First-principles data

According to HSE06, a (103) slab of tetragonal C3A (I4/mmm, tetragonal) (top layer O, then Ca, from the bulk band edges) has an ionization energy of 6.14 eV. At the r2SCAN+rVV10 with HSE06 band edges level, N on S's site in HgCd2S3 (Cmc21) (site 8b at 0.17 0.34 0.12) shows a number of unpaired electrons in the +2 charge state of 1, a number of unpaired electrons in the +1 charge state of 0.00 and a number of unpaired electrons in the -1 charge state of 0.00. According to HSE06, a (100) slab of orthorhombic diantimony triselenide (Pnma, orthorhombic) (top layer Se, then Sb, from the bulk band edges) has an ionization energy of 5.47 eV. Experimentally, the (100) surface of Sb2Se3 (Pnma) has an ionisation energy of 5.13 eV (orthorhombic, Pbnm setting, (100) face, XPS valence band edge and secondary electron cut-off). According to r2SCAN with HSE06 band edges, the Mo_i defect in orthorhombic Mg3MoN4 (Pmn2_1, orthorhombic) (in equilibrium with the phases into which the crystal would decompose) (remark: further charges may be stable) has a formation energy at the VBM for charge state 0 of 6.73 eV. At the r2SCAN level, monoclinic beta-molybdic anhydride shows a closest Mo–O contact distance of 1.73 Å. At the r2SCAN with HSE06 band edges level, the F_O defect in orthorhombic La2O8S2Ta3 (Pnnm, orthorhombic) (site 8h at 0.21 0.72 0.25) (remark: further charges may be stable) shows a (+/0) CTL above the VBM of 1.04 eV and a (+/0) CTL below the CBM of 0.76 eV. At the r2SCAN with HSE06 band edges level, N on Zn's site in MgZn2N2 (P-3m1) (in equilibrium with the phases into which the crystal would decompose) (remark: further charges may be stable) shows an energy of defect formation with the Fermi level at the gap centre of 2.86 eV. According to PBE0, Mg_Zr–Ga_Zr in m-zirconium(IV) oxide (remark: the host may rearrange around Ga_Zr–Mg_Zr(-1)) has a binding energy of the complex ((Ga_Zr–Mg_Zr)^- formed from Ga_Zr^- + Mg_Zr^0, positive means attraction) of 0.87 eV. At the HSE06 level, Hf vacancy in HfSiO4 (I41/amd) (remark: the host may rearrange around v_Hf(+1)) shows a (+/0) CTL above the VBM of 0.96 eV and a (+/0) CTL below the CBM of 6.28 eV. At the r2SCAN level, a (10-10) slab of trigonal Ga3O2Sc9 (P-3m1, trigonal) (top layer half a layer of Sc, then ScGaO, 2 Sc and ScGa) shows an outward relaxation of surface Sc atoms relative to the slab center of -0.08 Å. According to r2SCAN, a (211) slab of cubic Al4Pt4Sr3 (I-43m, cubic) (top layer 2 Al, then SrPtAl) has a workfunction of 3.68 eV. At the r2SCAN+rVV10 with HSE06 band edges level, the V_As defect in orthorhombic As3Ga5Se3 (Pmm2, orthorhombic) (site 2g at 0 0.17 0.76) (remark: further charges may be stable) shows a free-to-bound emission linewidth at room temperature (electron capture in charge state +1) of 0.37 eV. At the r2SCAN level, the (001) surface of breyite (CaSiO3) (P-1) (ending in 2 O over O) shows an energy of the lowest unoccupied surface state below the CBM of 0.18 eV and an isotropic part of the surface stress tensor (positive for tension) of 0.0 N/m. At the HSE06 level, the Br_O defect in orthorhombic BrO4Y3 (Cmcm, orthorhombic) (site 4c at 0 0.57 0.25) (remark: further charges may be stable) shows a (+/0) CTL above the VBM of 4.98 eV, a (+/0) CTL below the CBM of 0.79 eV, a (0/-) CTL above the VBM of 5.33 eV and a (0/-) CTL below the CBM of 0.44 eV. According to HSE06, the N_O defect in rhombohedral Ba3O6PtZn (R-3c, rhombohedral) has a (+/0) CTL above the VBM of 0.68 eV, a (+/0) CTL below the CBM of 3.64 eV, a (0/-) CTL above the VBM of 1.80 eV and a (0/-) CTL below the CBM of 2.51 eV. According to HSE06, a (10-11) slab of trigonal As2Cd2Sr (P-3m1, trigonal) (top layer Cd, then As, from the bulk band edges) has a conduction band minimum below the vacuum level of 3.08 eV.